We ran PET-OMat-S (machine-learned potential) on the Rh-Mo-Al compound RhMoAl2 (space group P4/mmm, no. 123) and found that its V/N is 14.5 Å³ per atom.
When gallium aluminum arsenide (Ga2AlAs3) (space group Imm2, no. 44) is calculated with GGA-PBE, the V/N is 23.7 Å³ per atom.
When SnSi5Ge6 (space group C2) (+1% biaxial strain in the (010) plane) is calculated with PET-MAD-S 1.6 (machine-learned potential), the V/N is 22.7 Å³ per atom.
When magnesium zinc oxide (MgZnO2) (space group Cm, no. 8) (+1.5% axial strain in the [100] direction) is calculated with rigid-ion Morse (force field), the V/N is 11.9 Å³ per atom.
When SnSiO4 (space group P2_1/c, no. 14) (-1% axial strain in the [100] direction) is calculated with PET-OMAD-S (machine-learned potential), the V/N is 9.8 Å³ per atom.
We ran DFT-LDA on lead tin germanide (Pb2SnGe) (space group P-4m2, no. 115) (-3% axial strain in the [110] direction) and found that its V/N is 31.9 Å³ per atom.
When Ga4PAs2Sb (space group R3m, no. 160) ((0001)-plane biaxial strain: +1%) is calculated with PET-OMAD-S (machine-learned potential), the V/N is 23.7 Å³ per atom.
When CuInO2 (space group P4mm) is calculated with r²SCAN, the V/N is 12.4 Å³ per atom. Experiment gives CuInO2 (R-3m) a volume of 13.60 Å³/atom (diffraction).
We ran DFT-LDA on trigonal tellurium (+2% axial strain in the [1-100] direction) and found that its V/N is 31.6 Å³ per atom. As measured, unstrained Te (P3221) has a volume of 33.77 Å³/atom (diffraction).
When NiAs-type manganese selenide (space group P6_3/mmc, no. 194) ((0001)-plane biaxial strain: +1%) is calculated with SevenNet-l3i5 (machine-learned potential), the V/N is 19.4 Å³ per atom. When unstrained MnSe (P63mc) is measured, the volume is 24.70 Å³/atom (diffraction).
We ran GGA-PBEsol on In2AgCu (space group P-6m2) and found that its V/N is 18.7 Å³ per atom.
We ran GGA-PBE on indium gallium sulfide (InGaS2) (space group I222, no. 23) and found that its V/N is 24.1 Å³ per atom.
We ran GGA-PBEsol on Li2MgC2O6 (space group R-3, no. 148) and found that its V/N is 9.1 Å³ per atom.
We ran r²SCAN on thallium bromide (space group F-43m, no. 216) and found that its V/N is 51.1 Å³ per atom. Experimentally, TlBr (Pm-3m) has a volume of 31.52 Å³/atom (diffraction).
When Ti3NiSi8 (space group Pm-3m) is calculated with GGA-PBE, the V/N is 16.7 Å³ per atom.
When manganese iron boride (Mn15Fe8B6) (space group Fm-3m, no. 225) is calculated with GGA-PBE, the V/N is 9.9 Å³ per atom.
When the Ti-Ta-Co compound TiTa2Co9 (space group P4/mmm, no. 123) (at 7.5 gigapascals) is calculated with EAM (force field), the V/N is 12.0 Å³ per atom.
When potassium zinc oxide (K2Zn6O7) (space group P4_2/mnm, no. 136) ((100)-plane biaxial strain: -1.5%) is calculated with SevenNet-l3i5 (machine-learned potential), the V/N is 13.5 Å³ per atom. Measurements on unstrained K2Zn6O7 (P42nm) find a volume of 13.20 Å³/atom (diffraction).
We ran PET-OMat-S (machine-learned potential) on the Ag-Cu-Sn compound Ag2CuSn (space group P3m1, no. 156) (at 5 gigapascals) and found that its V/N is 17.5 Å³ per atom.
We ran GGA-PBE on Cd2AsCl (space group P3m1, no. 156) (at 6 gigapascals) and found that its V/N is 25.0 Å³ per atom.
When Mg2Zn (space group P-6m2) is calculated with MACE-MPA-0 (machine-learned potential), the V/N is 20.2 Å³ per atom.
We ran GGA-PBEsol on the Ba-Y-Zr compound BaY2Zr (space group P-6m2, no. 187) (+1% axial strain in the [1-100] direction) and found that its V/N is 32.0 Å³ per atom.
When In2Ga3AsN4 (space group P1, no. 1) is calculated with GGA-PBEsol, the V/N is 14.7 Å³ per atom.
When SiSn (space group R-3m, no. 166) ((11-20)-plane biaxial strain: +2%) is calculated with GGA-PBE, the V/N is 29.0 Å³ per atom.
We ran DFT-LDA on gallium tantalum niobium oxide (Ga2TaNbO8) (space group I-4m2, no. 119) and found that its V/N is 10.8 Å³ per atom.
When magnesium cadmium zinc sulfide (MgCd2ZnS4) (space group Pm, no. 6) is calculated with PET-OMat-S (machine-learned potential), the V/N is 23.9 Å³ per atom.
When SnGe2Te3 (space group P4/mmm, no. 123) (at 2 gigapascals) is calculated with GGA-PBEsol, the V/N is 26.7 Å³ per atom.
When strontium hafnium titanium oxide (Sr2HfTiO6) (space group P4/mmm, no. 123) (+0.5% axial strain in the [100] direction) is calculated with GGA-PBEsol, the V/N is 12.8 Å³ per atom.
When InGaAsBi (space group Pmm2) (-1.2% biaxial strain in the (100) plane) is calculated with PET-MAD-S 1.6 (machine-learned potential), the V/N is 29.7 Å³ per atom.
When ZrSi2NbN4 (space group Cmmm, no. 65) is calculated with GGA-PBEsol, the V/N is 10.6 Å³ per atom.
When tin germanide (SnGe) (space group P3m1, no. 156) ((0001)-plane biaxial strain: +1.2%) is calculated with GGA-PBEsol, the V/N is 29.1 Å³ per atom.
We ran GGA-PBEsol on scandium indium nitride (Sc6InN7) (space group R-3m, no. 166) ((0001)-plane biaxial strain: +1%) and found that its V/N is 11.6 Å³ per atom.